Calculated properties

Within DFT-r2SCAN, RbHI₂ (space group I4/mcm, #140) is found to have a cell volume per atom of 38.2 A^3/atom.
BaSrInRh3O8 (space group R3m) was studied in SevenNet-l3i5 (machine-learned potential), where its cell volume per atom equals 15.3 A^3/atom.
Sc₂SiSe (space group C2/m, #12) was studied in DFT-r2SCAN, where its cell volume per atom equals 20.6 A^3/atom.
Within GFN1-xTB (tight binding), Pb5Se3Te2 (space group Immm) (at 1 GPa) is found to have a cell volume per atom of 27.3 A^3/atom.
Experiment gives TlI (Pm-3m) a volume of 36.99 Å³/atom (diffraction). rock-salt TlI was studied in DFT-HSE06, where its cell volume per atom equals 44.8 A^3/atom.
TiTe₃ (space group P2₁/m, #11) was studied in HSE06+D3(BJ), where its cell volume per atom equals 24.7 A^3/atom.
Within DFT-r2SCAN, TlPS₂TeSe (space group P1, #1) is found to have a cell volume per atom of 29.9 A^3/atom.
Within DFT-r2SCAN, ordered PdIn₀.₅Al₀.₅ (space group P4/mmm, #123) is found to have a cell volume per atom of 15.8 A^3/atom.
Within Stillinger-Weber (force field), Zn₇S₅Te₂ (space group R3m, #160) is found to have a cell volume per atom of 22.5 A^3/atom.
Ir5Ni (space group P4/mmm) (-2% biaxial strain in the (110) plane) was studied in HSE12, where its cell volume per atom equals 13.0 A^3/atom.
Zr₃C₂ (space group P3̄m1, #164) was studied in DFT-r2SCAN, where its cell volume per atom equals 15.7 A^3/atom.
In2Ga3P4Sb (space group R3m) was studied in PBE0, where its cell volume per atom equals 24.1 A^3/atom.